Q: What does r2SCAN meta-GGA give for Ge4Sn (C2/m) (remark: without LO-TO splitting)?
A: The highest zone-center phonon frequency is 281 cm⁻¹.

Q: What does MS-B86bl give for Mg6PtGa2 (P-62m, hexagonal)?
A: The density of states within about 0.2 eV of the Fermi level is 0.326 states/eV per atom.

Q: What does PET-MAD-S 1.6 (machine-learned potential) give for HgBe2S2Te (P3m1) (remark: without LO-TO splitting)?
A: The highest zone-center phonon frequency is 655 cm⁻¹.

In experiments on unstrained Au3Cu (Pm-3m), the volume is 17.07 Å³/atom (diffraction).
Q: What does PET-MAD-S 1.6 (machine-learned potential) give for L12 Au3Cu (biaxially strained by +1% in the (110) plane)?
A: The volume is 16.4 Å³ per atom.

Q: What does PET-OMAD-S (machine-learned potential) give for Sc4Se3S (Pm-3m, cubic)?
A: The formation energy is -1.77 eV per atom.

Task: estimate the r2SCAN meta-GGA result for VRu2Zn (P4/mmm, tetragonal).
Answer: volume 13.3 Å³ per atom

Q: What does PET-OMAD-S (machine-learned potential) give for Zr4CuGa (I422)?
A: The lowest optical phonon at the zone centre (negative if imaginary) is 105.8 cm⁻¹.

Task: estimate the DFT (PBEsol) result for YZrAs2 (R-3m, rhombohedral).
Answer: density of states within about 0.2 eV of the Fermi level 0.421 states/eV per atom, mean Fermi velocity 5.850 10⁵ m/s, shear modulus (Hill average) 62.14 GPa, Young's modulus (Hill average) 155.7 GPa, elastic constant C11 183.3 GPa and elastic constant C12 51.90 GPa

Task: estimate the DFT (PBEsol) result for Be2Zn3S4Se (I-4m2) (+3.6% shear strain between [100] and [001]).
Answer: calculated band gap 2.65 eV

Q: What does r2SCAN meta-GGA give for ScCuIn (F-43m, cubic)?
A: The density of states within about 0.2 eV of the Fermi level is 1.071 states/eV per atom, the mean Fermi velocity is 2.907 10⁵ m/s, the Drude plasma energy (mean over directions) is 3.889 eV and the resistivity times mean free path, ρλ (mean over directions) is 12.89 10⁻¹⁶ Ω m².

Q: What does EAM (force field) give for L10 titanium aluminide (-1% uniaxial deformation along [001]) (remark: without LO-TO splitting)?
A: The highest zone-center phonon frequency is 419 cm⁻¹.

Q: What does MACE-MPA-0 (machine-learned potential) give for Ba2O2Te (C2/m, monoclinic)?
A: The formation energy is -1.83 eV per atom.

Q: What does vdW-DF-cx give for K2LiSb (F-43m, cubic)?
A: The formation energy is -0.50 eV per atom.

Q: What does r2SCAN meta-GGA give for Sc2MgS4 (R3m, rhombohedral) (remark: without LO-TO splitting)?
A: The highest zone-center phonon frequency is 423 cm⁻¹.

Q: What does MVS give for δ-Pd2Al3 (biaxially strained by +2% in the (11-20) plane)?
A: The density of states within about 0.2 eV of the Fermi level is 0.224 states/eV per atom.

Task: estimate the BEEF-vdW result for Ti4Pd3PtGe4 (P-43m).
Answer: hole mass (harmonic mean over directions) 0.818 m_e, shear modulus (Hill average) 45.30 GPa, Young's modulus (Hill average) 121.6 GPa, highest zone-centre vibration of the computed cell 258.5 cm⁻¹, energy of mixing from TiPtGe and TiPdGe in the F-43m structure 0.818 meV/atom and Poisson's ratio (Hill average) 0.342

Q: What does HSE12s give for CaIr2B2 (Fddd)?
A: The calculated band gap is 0.00 eV.

Task: estimate the HISS result for ZrV4W (F-43m, cubic).
Answer: lowest optical phonon at the zone centre (negative if imaginary) 160.1 cm⁻¹

In the lab, AgCNS (C2/c) shows a band gap of 3.4 eV (powder, nanostructure, diffuse reflectance).
Q: What does r2SCAN meta-GGA give for AgCNS (R3m, rhombohedral)?
A: The calculated band gap is 2.58 eV.

Task: estimate the DFT-LDA result for Cd2Pt3Si (R-3m, rhombohedral) (remark: doubtful: it includes the strain energy of another functional's geometry).
Answer: formation energy -0.46 eV per atom

Task: estimate the r2SCAN meta-GGA result for thallium niobate (R3m, rhombohedral).
Answer: lowest optical phonon at the zone centre (negative if imaginary) 105.9 cm⁻¹

Q: What does HSE06 hybrid DFT give for SrMgF4 (I41/a)?
A: The calculated band gap is 9.00 eV.

Task: estimate the PET-OMAD-S (machine-learned potential) result for MgCd2Se3 (Cmc21, orthorhombic) ((001) in-plane biaxial strain of +2%, no out-of-plane cell relaxation) (remark: without LO-TO splitting).
Answer: highest zone-center phonon frequency 255 cm⁻¹

Task: estimate the HSE06 hybrid DFT result for ScGa2AlN4 (I-4, tetragonal).
Answer: calculated smallest direct gap 4.395 eV and hole mass (harmonic mean over directions) 2.611 m_e

Q: What does r2SCAN meta-GGA give for Zr2Pt2GaAs (I-42d, tetragonal)?
A: The lowest optical phonon at the zone centre (negative if imaginary) is 90.37 cm⁻¹, the mean lattice thermal conductivity at 300 K is 10.21 W/(m K), the lattice thermal conductivity across the c axis at 300 K is 10.30 W/(m K), the lattice thermal conductivity along the c axis at 300 K is 10.02 W/(m K) and the mean lattice thermal conductivity at 300 K with a single isotope of each element is 10.37 W/(m K).

Q: What does BLYP give for strontium yttrium oxide (Fd-3m, cubic) (remark: doubtful: it includes the strain energy of another functional's geometry)?
A: The formation energy is -3.62 eV per atom.

Q: What does DFT (PBEsol) give for Ba2AuAs (R-3m, rhombohedral) (remark: doubtful)?
A: The hole mass (harmonic mean over directions) is 0.905 m_e.

Task: estimate the HSE06 hybrid DFT result for MgZn2WP4 (I-42m, tetragonal) (remark: doubtful: it includes the strain energy of another functional's geometry).
Answer: formation energy -0.12 eV per atom

Task: estimate the PET-MAD-S 1.6 (machine-learned potential) result for SnHfSi2O8 (Cmm2, orthorhombic).
Answer: lowest optical phonon at the zone centre (negative if imaginary) 111.2 cm⁻¹, mean lattice thermal conductivity at 300 K 9.713 W/(m K) and mean lattice thermal conductivity at 300 K with a single isotope of each element 9.806 W/(m K)

Q: What does PET-MAD-S 1.6 (machine-learned potential) give for MgZn2Cd3Se3Te3 (Cm, monoclinic)?
A: The formation energy is -0.74 eV per atom.

Q: What does MEAM (force field) give for A15 iron ((001) in-plane biaxial strain of +2.4%, no out-of-plane cell relaxation)?
A: The lowest optical phonon at the zone centre (negative if imaginary) is 117.9 cm⁻¹.

Q: What does r2SCAN meta-GGA give for Mn2CoB2 (Cmmm)?
A: The density of states within about 0.2 eV of the Fermi level is 0.347 states/eV per atom, the spin polarisation near the Fermi level is 47.19 % and the largest spin moment on one atom is 2.804 μB.